Computed values

ordered AlAs<sub>0.75</sub>Sb<sub>0.25</sub> (space group Pm) was studied in r2SCAN meta-GGA, where its electron effective mass equals 0.16 m_e. Experimentally, SrCuSeF (P4/nmm) has an optical gap of 2.8 eV (at an unstated temperature, by optical transmission, on a film). Within N12-SX, a (100)-oriented SrCuSeF surface (space group P4/nmm) (8.0 Å film) is found to have a theoretical band gap of 2.20 eV. Within GGA-PBEsol, a neutral In interstitial in In3Ga4AlSb8 (space group Pm) (32-atom cell, from the pure elements) is found to have a formation energy of 1.75 eV. Li<sub>2</sub>RuBr<sub>6</sub> (space group P-31m) was studied in rVV10, where its formation energy equals -1.12 eV/atom. barium fluorosilicate (space group Fm-3m) was studied in PET-MAD-S 1.6 (machine-learned potential), where its lowest optical phonon at the zone centre (negative if imaginary) equals -48.52 cm⁻¹. Within GGA-PBEsol, a (001)-oriented CoNi<sub>5</sub> surface (space group P2/m) (18.0 Å film) is found to have a density of states within about 0.2 eV of the Fermi level of 1.413 states/eV per atom, a spin polarisation near the Fermi level of -77.22 % and a largest spin moment on one atom of 1.742 μB. Within r²SCAN+SOC, a (101)-oriented Ti<sub>4</sub>WGe<sub>3</sub> surface (space group I4/mcm) (6.8 Å film) (remark: doubtful: it includes the strain energy of another functional's geometry) is found to have a surface energy of 2.01 J/m2. Within optB86b-vdW, a (110)-oriented zinc polonide surface (space group F-43m) (11.1 Å film) (remark: doubtful: it includes the strain energy of another functional's geometry) is found to have a surface energy of 0.34 J/m2. Within r2SCAN meta-GGA, a (110)-oriented Ca<sub>4</sub>YSe<sub>5</sub> surface (space group I4/mmm) (11.6 Å film) is found to have a density of states within about 0.2 eV of the Fermi level of 0.172 states/eV per atom. Within GGA-PBEsol, Cr<sub>4</sub>AuGaC<sub>2</sub> (space group P-6m2) (remark: without LO-TO splitting) is found to have a highest zone-center phonon of 712 cm-1. a (010)-oriented Cu<sub>2</sub>HgSiSSe<sub>3</sub> surface (space group Cm) (12.0 Å film) was studied in GGA-PBEsol, where its ionization potential equals 5.41 eV. a (0001)-oriented WNi<sub>3</sub> surface (space group P6<sub>3</sub>/mmc) (8.4 Å film) was studied in MS-B86bl, where its work function equals 5.06 eV.